{"formula": "Mn2CoNi5", "sg": "Pmmm", "xc": "DFT-PBEsol", "V/N [A^3/atom]": 10.7}
{"formula": "Cd2SnSe3", "sg": "P-3m1", "xc": "DFT-PBEsol", "D(E) averaged from about 0.2 eV below to about 0.2 eV above E_F [states/eV per atom]": 0.101, "Voigt–Reuss–Hill shear modulus [GPa]": 30.77, "E_VRH [GPa]": 80.22, "C11 [GPa]": 107.6, "C12 [GPa]": 45.50, "C13 [GPa]": 52.37}
{"formula": "MnTiO2Br2", "sg": "Pmm2", "xc": "rev-vdW-DF2", "magnetization M [μB per atom]": 0.83}
{"formula": "MgCd5S6", "sg": "P31m", "case": "+2% uniaxial strain along [0001]", "xc": "DFT-PBEsol", "V/N [A^3/atom]": 24.6}
{"formula": "orthorhombic Ir2 O8 Ru1 W1", "sg": "No. 65", "case": "biaxial ε_∥ = +0.5%, (010) plane", "xc": "PET-OMat-S (machine-learned potential)", "V/N [A^3/atom]": 11.2}
{"formula": "monoclinic ordered Cd₀.₇₅Zn₀.₂₅O", "sg": "No. 12", "xc": "DFT-PBE", "formation enthalpy [eV atom⁻¹]": -1.04}
{"formula": "orthorhombic Al8 Co1 Ir2 Ni1", "sg": "No. 21", "xc": "MACE-MPA-0 (machine-learned potential)", "incompressibility [GPa]": 76}
{"formula": "Au", "xc": "optB88-vdW", "D(E) averaged from about 0.2 eV below to about 0.2 eV above E_F [states/eV per atom]": 0.280, "⟨v_F⟩ [10⁵ m/s]": 13.82, "Voigt–Reuss–Hill shear modulus [GPa]": 33.59, "E_VRH [GPa]": 94.57, "C11 [GPa]": 191.5, "C12 [GPa]": 160.8, "measured": "shear modulus = 28.2 GPa (polycrystal), Young's modulus = 81 GPa (fcc, 293 K), C11 = 192.3 GPa (fcc, 298 K), C12 = 157 GPa (fcc, single crystal, 298 K)"}
{"formula": "rhombohedral Cl1 Mg2 P1", "sg": "No. 160", "xc": "PET-OMat-S+D3(BJ) (machine-learned potential)", "remark": "without LO-TO splitting", "maximum zone-center phonon frequency (no LO-TO splitting) [cm⁻¹]": 398}
{"formula": "perovskite LaScO₃", "xc": "DFT-PBE", "d_max from La to its first coordination shell [angstrom]": 2.911}
{"formula": "rhombohedral ordered Ge₁.₅Si₁.₅N₄", "sg": "No. 146", "xc": "DFT-PBE", "remark": "doubtful", "hole effective mass (harmonic mean over directions) [m0]": 1.512}
{"formula": "InGaP2", "sg": "P3m1", "case": "-1.6% biaxial strain in the (0001) plane", "xc": "PW91", "E(ε) − E(0) [meV/atom]": 5.566, "mean in-plane stress (negative in compression) [GPa]": -2.414}
{"formula": "trigonal Hg1 S1", "sg": "No. 152", "case": "at p = 1 GPa", "xc": "DFT-PBEsol", "V/N [A^3/atom]": 20.3, "measured": "Hg1 S1 (P3221) at ambient pressure: volume = 23.55 Å³/atom (diffraction)"}
{"formula": "K2ClBr", "sg": "R-3m", "xc": "HSE06@PBE", "calculated direct band gap [eV]": 5.777}
{"formula": "SnS2", "sg": "Fd-3m", "xc": "PET-OMat-S (machine-learned potential)", "V/N [A^3/atom]": 24.2}
{"formula": "Mo3Nb3CN5", "sg": "P4mm", "xc": "PET-OMat-S (machine-learned potential)", "Voigt–Reuss–Hill shear modulus [GPa]": 97.96, "E_VRH [GPa]": 266.4, "C11 [GPa]": 508.6, "C12 [GPa]": 340.3, "C13 [GPa]": 147.0, "C33 [GPa]": 572.6}
{"formula": "trigonal Pt3 Se5 Te1", "sg": "No. 156", "case": "biaxial ε_∥ = +4.5%, (0001) plane", "xc": "PBE+D3(BJ)", "remark": "doubtful: the average over energy may be far from the value at the Fermi level itself, and can even change the other way", "D(E) averaged from about 0.2 eV below to about 0.2 eV above E_F [states/eV per atom]": 0.298}
{"formula": "tetragonal F4 K1 Tl1", "sg": "No. 140", "xc": "HSE06@PBE", "calculated direct band gap [eV]": 4.230}
{"formula": "VNbSe4", "sg": "Cmmm", "xc": "revPBE", "magnetization M [μB per atom]": 0.29}
{"formula": "trigonal Bi1 Nb1 Sr2 Te6", "sg": "No. 164", "xc": "MACE-MPA-0 (machine-learned potential)", "V/N [A^3/atom]": 37.3}
{"formula": "CuAu-ordered Ga₀.₅Al₀.₅N", "sg": "No. 115", "xc": "HSE06@PBE", "calculated direct band gap [eV]": 4.171}
{"formula": "cubic perovskite SrSnO₃", "xc": "DFT-PBE", "calculated bandgap [eV]": 1.11, "measured": "SrSnO3 (orthorhombic perovskite, Pnma): band gap = 4.27 eV (indirect)"}
{"formula": "trigonal ordered CuAl₀.₅Ga₀.₅O₂", "sg": "No. 164", "xc": "DFT-PBEsol", "m_e* [m0]": 0.54}
{"formula": "monoclinic ordered In₀.₅Ga₀.₅AlO₃", "sg": "No. 8", "case": "biaxial ε_∥ = +0.5%, (001) plane", "xc": "PET-MAD-S 1.6 (machine-learned potential)", "E(ε) − E(0) [meV/atom]": 0.220, "mean in-plane stress (negative in compression) [GPa]": 0.653}